clathrate-I Na4Si23: calculated and measured properties

Volume. Calculations give 19.64 Å³/atom with DFT-r2SCAN. In the lab it is 19.63 Å³/atom (diffraction) and 19.64 Å³/atom (200 K, diffraction).

Thermal expansion at 300 K. Calculations give 9 10⁻⁶/K with DFT-r2SCAN and 8.64 10⁻⁶/K with r2SCAN, quasi-harmonic to first order. Measurements give 20 10⁻⁶/K (type I clathrate, 298 K).

Debye temperature. Calculations give 574 K with DFT-r2SCAN. In the lab it is 371 K (clathrate type-I, calorimetric, heat capacity), 570 K (clathrate type-I, X-ray powder diffraction) and 542 K (clathrate type-I, calorimetric, heat capacity).

Band gap. Calculations give 0.00 eV with DFT-r2SCAN and 0.00 eV with DFT-HSE06. Measurements give 0 eV (type-I clathrate, metallic, no gap).

Grüneisen parameter at 300 K. Calculations give 1.17 with r2SCAN, quasi-harmonic to first order. Experiment gives 2.68 (type I clathrate, 298 K).

Density. Calculations give 2.31 g/cm³ with DFT-r2SCAN. In the lab it is 2.316 g/cm³ (type I clathrate, powder, X-ray density from lattice constant, X-ray diffraction).